Simulation summary

compound, space group, system, method, result, lab value
Sr2ZnSb2 (strontium zinc antimonide), "Cmc21, No. 36", temperature: 300, "Boltzmann equation in PET-MAD, on a structure that the potential relaxed and DFT didn't", "MLIP-BTE ⟨κ_lat⟩ at 300 K 1.05 W m-1 K-1; highest principal lattice thermal conductivity at 300 K from the Peierls–Boltzmann equation with a machine-learned force field 1.47 W m-1 K-1; lowest principal lattice thermal conductivity (LTC) at 300 K from a phonon BTE calculation with a machine learning potential (MLP) 0.71 W m-1 K-1; κ_L,max/κ_L,min at 300 K (MLIP, BTE) 2.07; average lattice thermal conductivity without isotope scattering at 300 K from the Boltzmann transport equation with a machine-learned interatomic potential 1.06 W m-1 K-1; MLIP-BTE average phonon linewidth normalized by frequency at 300 K 3.04 %", "Sr2ZnSb2 (P63/mmc): thermal conductivity = 0.63 W/(m K) (polycrystal, 280 K, less the electrons' part, PPMS four-probe thermal transport)"
K3Cu7O5 (potassium copper oxide), "P-62c, No. 190", temperature: 300, "Boltzmann equation in PET-MAD, on a structure that the potential relaxed and DFT didn't", "MLIP-BTE ⟨κ_lat⟩ at 300 K 1.23 W m-1 K-1; highest principal lattice thermal conductivity at 300 K from the Peierls–Boltzmann equation with a machine-learned force field 1.35 W m-1 K-1; lowest principal lattice thermal conductivity (LTC) at 300 K from a phonon BTE calculation with a machine learning potential (MLP) 0.99 W m-1 K-1; κ_L,max/κ_L,min at 300 K (MLIP, BTE) 1.36; average lattice thermal conductivity without isotope scattering at 300 K from the Boltzmann transport equation with a machine-learned interatomic potential 1.24 W m-1 K-1; MLIP-BTE average phonon linewidth normalized by frequency at 300 K 4.31 %", -
K3CuCd2O4 (potassium copper cadmium oxide), "P21/c, No. 14", temperature: 300, "Boltzmann equation in PET-MAD, on a structure that the potential relaxed and DFT didn't", "MLIP-BTE ⟨κ_lat⟩ at 300 K 1.07 W m-1 K-1; highest principal lattice thermal conductivity at 300 K from the Peierls–Boltzmann equation with a machine-learned force field 1.37 W m-1 K-1; lowest principal lattice thermal conductivity (LTC) at 300 K from a phonon BTE calculation with a machine learning potential (MLP) 0.88 W m-1 K-1; κ_L,max/κ_L,min at 300 K (MLIP, BTE) 1.56; average lattice thermal conductivity without isotope scattering at 300 K from the Boltzmann transport equation with a machine-learned interatomic potential 1.08 W m-1 K-1; MLIP-BTE average phonon linewidth normalized by frequency at 300 K 7.39 %", -
zinc(II) bromide, "I-42d, No. 122", temperature: 300, "Boltzmann equation in PET-MAD, on a structure that the potential relaxed and DFT didn't", "MLIP-BTE ⟨κ_lat⟩ at 300 K 0.95 W m-1 K-1; highest principal lattice thermal conductivity at 300 K from the Peierls–Boltzmann equation with a machine-learned force field 1.20 W m-1 K-1; lowest principal lattice thermal conductivity (LTC) at 300 K from a phonon BTE calculation with a machine learning potential (MLP) 0.83 W m-1 K-1; κ_L,max/κ_L,min at 300 K (MLIP, BTE) 1.46; average lattice thermal conductivity without isotope scattering at 300 K from the Boltzmann transport equation with a machine-learned interatomic potential 0.96 W m-1 K-1; MLIP-BTE average phonon linewidth normalized by frequency at 300 K 2.71 %", -
Be2AuAlO4 (beryllium gold aluminum oxide), "P-3m1, No. 164", temperature: 300, "Boltzmann equation in PET-MAD, on a structure that the potential relaxed and DFT didn't", "MLIP-BTE ⟨κ_lat⟩ at 300 K 54.12 W m-1 K-1; highest principal lattice thermal conductivity at 300 K from the Peierls–Boltzmann equation with a machine-learned force field 71.28 W m-1 K-1; lowest principal lattice thermal conductivity (LTC) at 300 K from a phonon BTE calculation with a machine learning potential (MLP) 19.80 W m-1 K-1; κ_L,max/κ_L,min at 300 K (MLIP, BTE) 3.60; average lattice thermal conductivity without isotope scattering at 300 K from the Boltzmann transport equation with a machine-learned interatomic potential 54.28 W m-1 K-1; MLIP-BTE average phonon linewidth normalized by frequency at 300 K 0.60 %", -
ZnGa2SnN4 (zinc gallium tin nitride), "I-4, No. 82", "temperature: 300, grain: 20", "Boltzmann equation in PET-MAD, on a structure that the potential relaxed and DFT didn't", "MLIP-BTE ⟨κ_lat⟩ at 300 K 60.54 W m-1 K-1; highest principal lattice thermal conductivity at 300 K from the Peierls–Boltzmann equation with a machine-learned force field 61.06 W m-1 K-1; lowest principal lattice thermal conductivity (LTC) at 300 K from a phonon BTE calculation with a machine learning potential (MLP) 59.52 W m-1 K-1; κ_L,max/κ_L,min at 300 K (MLIP, BTE) 1.03; average lattice thermal conductivity without isotope scattering at 300 K from the Boltzmann transport equation with a machine-learned interatomic potential 68.19 W m-1 K-1; MLIP-BTE average phonon linewidth normalized by frequency at 300 K 0.35 %", -
Ba2MnO3 (barium manganese oxide), "C2/c, No. 15", temperature: 300, "Boltzmann equation in PET-OMat, on a structure that the potential relaxed and DFT didn't", "MLIP-BTE ⟨κ_lat⟩ at 300 K 1.26 W m-1 K-1; highest principal lattice thermal conductivity at 300 K from the Peierls–Boltzmann equation with a machine-learned force field 1.44 W m-1 K-1; lowest principal lattice thermal conductivity (LTC) at 300 K from a phonon BTE calculation with a machine learning potential (MLP) 1.13 W m-1 K-1; κ_L,max/κ_L,min at 300 K (MLIP, BTE) 1.27; average lattice thermal conductivity without isotope scattering at 300 K from the Boltzmann transport equation with a machine-learned interatomic potential 1.26 W m-1 K-1; MLIP-BTE average phonon linewidth normalized by frequency at 300 K 6.10 %", -
barium metasilicate, "C2/c, No. 15", temperature: 300, "Boltzmann equation in PET-MAD, on a structure that the potential relaxed and DFT didn't", "MLIP-BTE ⟨κ_lat⟩ at 300 K 2.50 W m-1 K-1; highest principal lattice thermal conductivity at 300 K from the Peierls–Boltzmann equation with a machine-learned force field 3.06 W m-1 K-1; lowest principal lattice thermal conductivity (LTC) at 300 K from a phonon BTE calculation with a machine learning potential (MLP) 2.19 W m-1 K-1; κ_L,max/κ_L,min at 300 K (MLIP, BTE) 1.39; average lattice thermal conductivity without isotope scattering at 300 K from the Boltzmann transport equation with a machine-learned interatomic potential 2.50 W m-1 K-1; MLIP-BTE average phonon linewidth normalized by frequency at 300 K 2.06 %", -
Cu2GeO3, Cm, temperature: 300, "Boltzmann equation in PET-MAD, on a structure that the potential relaxed and DFT didn't", "MLIP-BTE ⟨κ_lat⟩ at 300 K 6.23 W m-1 K-1; highest principal lattice thermal conductivity at 300 K from the Peierls–Boltzmann equation with a machine-learned force field 8.70 W m-1 K-1; lowest principal lattice thermal conductivity (LTC) at 300 K from a phonon BTE calculation with a machine learning potential (MLP) 4.87 W m-1 K-1; κ_L,max/κ_L,min at 300 K (MLIP, BTE) 1.79; average lattice thermal conductivity without isotope scattering at 300 K from the Boltzmann transport equation with a machine-learned interatomic potential 6.34 W m-1 K-1; MLIP-BTE average phonon linewidth normalized by frequency at 300 K 1.90 %", -
Mg3TeSe2, "Imm2, No. 44", temperature: 300, "Boltzmann equation in PET-MAD, on a structure that the potential relaxed and DFT didn't", "MLIP-BTE ⟨κ_lat⟩ at 300 K 12.65 W m-1 K-1; highest principal lattice thermal conductivity at 300 K from the Peierls–Boltzmann equation with a machine-learned force field 14.37 W m-1 K-1; lowest principal lattice thermal conductivity (LTC) at 300 K from a phonon BTE calculation with a machine learning potential (MLP) 11.78 W m-1 K-1; κ_L,max/κ_L,min at 300 K (MLIP, BTE) 1.22; average lattice thermal conductivity without isotope scattering at 300 K from the Boltzmann transport equation with a machine-learned interatomic potential 13.49 W m-1 K-1; MLIP-BTE average phonon linewidth normalized by frequency at 300 K 0.64 %", -
Bi2Al2NaRbSb6, "Pmn21, No. 31", temperature: 300, "Boltzmann equation in PET-MAD, on a structure that the potential relaxed and DFT didn't", "MLIP-BTE ⟨κ_lat⟩ at 300 K 0.54 W m-1 K-1; highest principal lattice thermal conductivity at 300 K from the Peierls–Boltzmann equation with a machine-learned force field 1.01 W m-1 K-1; lowest principal lattice thermal conductivity (LTC) at 300 K from a phonon BTE calculation with a machine learning potential (MLP) 0.29 W m-1 K-1; κ_L,max/κ_L,min at 300 K (MLIP, BTE) 3.52; average lattice thermal conductivity without isotope scattering at 300 K from the Boltzmann transport equation with a machine-learned interatomic potential 0.54 W m-1 K-1; MLIP-BTE average phonon linewidth normalized by frequency at 300 K 5.21 %", -
lutetium scandium oxide, "R-3, No. 148", temperature: 300, "Boltzmann equation in PET-MAD, on a structure that the potential relaxed and DFT didn't", "MLIP-BTE ⟨κ_lat⟩ at 300 K 9.23 W m-1 K-1; highest principal lattice thermal conductivity at 300 K from the Peierls–Boltzmann equation with a machine-learned force field 9.66 W m-1 K-1; lowest principal lattice thermal conductivity (LTC) at 300 K from a phonon BTE calculation with a machine learning potential (MLP) 9.02 W m-1 K-1; κ_L,max/κ_L,min at 300 K (MLIP, BTE) 1.07; average lattice thermal conductivity without isotope scattering at 300 K from the Boltzmann transport equation with a machine-learned interatomic potential 9.24 W m-1 K-1; MLIP-BTE average phonon linewidth normalized by frequency at 300 K 1.61 %", "LuScO3 (cubic sesquioxide, Ia-3): thermal conductivity = 3.9 W/(m K) (single crystal, undoped)"
BaPbHf2B4O12, P-1, temperature: 300, "Boltzmann equation in PET-MAD, on a structure that the potential relaxed and DFT didn't", "MLIP-BTE ⟨κ_lat⟩ at 300 K 1.30 W m-1 K-1; highest principal lattice thermal conductivity at 300 K from the Peierls–Boltzmann equation with a machine-learned force field 1.61 W m-1 K-1; lowest principal lattice thermal conductivity (LTC) at 300 K from a phonon BTE calculation with a machine learning potential (MLP) 0.84 W m-1 K-1; κ_L,max/κ_L,min at 300 K (MLIP, BTE) 1.91; average lattice thermal conductivity without isotope scattering at 300 K from the Boltzmann transport equation with a machine-learned interatomic potential 1.31 W m-1 K-1; MLIP-BTE average phonon linewidth normalized by frequency at 300 K 5.42 %", -
magnesium ditantalate, "P42/mnm, No. 136", temperature: 300, "Boltzmann equation in PET-OMAD, on a structure that the potential relaxed and DFT didn't", MLIP-BTE ⟨κ_lat⟩ at 300 K 7.55 W m-1 K-1; average lattice thermal conductivity without isotope scattering at 300 K from the Boltzmann transport equation with a machine-learned interatomic potential 7.57 W m-1 K-1; MLIP-BTE average phonon linewidth normalized by frequency at 300 K 2.54 %; off-diagonal share of the lattice thermal conductivity at 300 K in an MLIP-based BTE calculation 6.31 %; MLIP-BTE ratio of four-phonon to total scattering for heat-conducting modes at T = 300 K 9.1 %; cutoff MFP giving half of the total lattice thermal conductivity at 300 K by the BTE with a machine-learned force field 28.6 nm, -
BeAl2S4, I-42m, "temperature: 300, grain: 20", "Boltzmann equation in PET-MAD, on a structure that the potential relaxed and DFT didn't", "MLIP-BTE ⟨κ_lat⟩ at 300 K 28.36 W m-1 K-1; highest principal lattice thermal conductivity at 300 K from the Peierls–Boltzmann equation with a machine-learned force field 28.87 W m-1 K-1; lowest principal lattice thermal conductivity (LTC) at 300 K from a phonon BTE calculation with a machine learning potential (MLP) 28.10 W m-1 K-1; κ_L,max/κ_L,min at 300 K (MLIP, BTE) 1.03; average lattice thermal conductivity without isotope scattering at 300 K from the Boltzmann transport equation with a machine-learned interatomic potential 28.73 W m-1 K-1; MLIP-BTE average phonon linewidth normalized by frequency at 300 K 0.53 %", -
YGeAsO6, "P312, No. 149", temperature: 300, "Boltzmann equation in PET-MAD, on a structure that the potential relaxed and DFT didn't", "MLIP-BTE ⟨κ_lat⟩ at 300 K 14.98 W m-1 K-1; highest principal lattice thermal conductivity at 300 K from the Peierls–Boltzmann equation with a machine-learned force field 16.46 W m-1 K-1; lowest principal lattice thermal conductivity (LTC) at 300 K from a phonon BTE calculation with a machine learning potential (MLP) 12.03 W m-1 K-1; κ_L,max/κ_L,min at 300 K (MLIP, BTE) 1.37; average lattice thermal conductivity without isotope scattering at 300 K from the Boltzmann transport equation with a machine-learned interatomic potential 15.12 W m-1 K-1; MLIP-BTE average phonon linewidth normalized by frequency at 300 K 0.96 %", -